Simulation summary

DFT-r2SCAN gives hexagonal tungsten rhenium carbide (WRe3C4) (space group P-6m2) a bulk modulus B of 422 GPa. DFT-r2SCAN predicts that full-Heusler Mn2TiSi has a bulk modulus B of 215 GPa. DFT-r2SCAN predicts that La3Ni2B2N3 (space group I4/mmm) has a bulk modulus B of 153 GPa. DFT-r2SCAN gives tetragonal intermetallic Ta19Ir18Cu3 (space group P4/nmm) a bulk modulus B of 280 GPa. r²SCAN+rVV10 gives cubic calcium chromium telluride (CaCr2Te4) (space group Fd-3m) a bulk modulus B of 48 GPa. r²SCAN+rVV10 gives trigonal H6 Li2 O6 Pd1 (space group P-3) a bulk modulus B of 51 GPa. r²SCAN+rVV10 gives LaCO (space group C2/m) a bulk modulus B of 97 GPa. DFT-r2SCAN gives tetragonal niobium manganese carbide (Nb4MnC4) (space group I4/m) a bulk modulus B of 199 GPa. DFT-r2SCAN predicts that V2ReMn (space group Fm-3m) has a bulk modulus B of 163 GPa. r²SCAN+U+rVV10 gives CsLiMg3Co8Si16O40F8 (space group C2/m) a bulk modulus B of 53 GPa. r²SCAN+rVV10 predicts that gamma-CsPbI3 has a bulk modulus B of 15 GPa. Experimentally, CsPbI3 (Pnma) has a bulk modulus of 14 GPa (powder, synchrotron XRD in a diamond anvil cell). DFT-r2SCAN gives tetragonal iron gallium germanide (Fe2GaGe) (space group P4/mmm) a bulk modulus B of 111 GPa. r²SCAN+rVV10 gives NiMo6Te6 (space group C2/m) a bulk modulus B of 41 GPa. r²SCAN+U gives monoclinic barium iron oxide (BaFe2O4) (space group Cc) a bulk modulus B of 98 GPa. DFT-r2SCAN predicts that triclinic chromium molybdenum nitride (CrMoN2) (space group P-1) has a bulk modulus B of 295 GPa. DFT-r2SCAN gives tetragonal titanium manganese hydride (Ti2Mn2H) (space group P4/mmm) a bulk modulus B of 100 GPa.